DFT results

- tetragonal KLi2RbS2 (P4mm, tetragonal): DFT (PBEsol) enthalpy of formation -1.24 eV per atom
- tetragonal potassium thiogallate (I4/mcm, tetragonal): r2SCAN meta-GGA mean atomic volume 23.2 Å3/atom
- orthorhombic Ir5Mo (Cmmm, orthorhombic): GAM mean atomic volume 14.5 Å3/atom
- cubic perovskite rubidium magnesium chloride, +1% biaxial strain in (110), no Poisson relaxation: r2SCAN+D4 (remark: without LO-TO splitting) maximum zone-center phonon frequency (no LO-TO splitting) 265 1/cm
- tetragonal CdK2S4Si (I-42m, tetragonal): PET-OMAD-S (machine-learned potential) enthalpy of formation -1.00 eV per atom
- monoclinic HfMgNa2Te4 (P2/m, monoclinic): SCAN+rVV10 hole effective mass (harmonic mean over directions) 0.295 mₑ
- SrCo2B2N (I4/mmm), at 5 GPa: rev-vdW-DF2 calculated energy band gap 0.00 eV
- tetragonal BiLiOSe (P4/nmm, tetragonal), -2.25% biaxial strain in (001), no Poisson relaxation: r2SCAN meta-GGA average nearest-neighbor distance ⟨d_NN⟩ 2.403 Å, d_min(O–first shell) 2.311 Å, maximum distance from O to its first-shell neighbors 2.311 Å
- w-BN (P63mc), -4.5% uniaxial strain along [11-20]: PET-OMat-S (machine-learned potential) mean κ_lat (T = 300 K) 778.9 W m-1 K-1, in-plane (⊥ c) lattice thermal conductivity at 300 K 815.6 W m-1 K-1, lattice contribution to the c-axis thermal conductivity at 300 K 705.5 W m-1 K-1, orientation-averaged phonon thermal conductivity at 300 K for isotopically pure material 1423 W m-1 K-1; vs measured: unstrained BN (P63/mmc): thermal conductivity 420 W/(m K) (in the basal plane, 295 K, time-domain thermoreflectance); unstrained BN (hexagonal (α-BN), P63/mmc): thermal conductivity 2.9 W/(m K) (along c); unstrained BN (zinc blende, F-43m): thermal conductivity 7.4 W/(cm K) (300 K, highest experimentally achieved)
- monoclinic chlorine monofluoride (P21/c, monoclinic): r2SCAN+D3(BJ) mean atomic volume 18.4 Å3/atom
- YNi3Cu2 (P6/mmm), +1.5% biaxial strain in the (0001) plane: MACE-MPA-0 (machine-learned potential) energy relative to the unstrained structure 4.714 meV/atom, avg. in-plane stress (+ = tension) 3.466 GPa
- cubic AgCaCuY (F-43m, cubic): DFT (PBEsol) (remark: without LO-TO splitting) maximum zone-center phonon frequency (no LO-TO splitting) 202 1/cm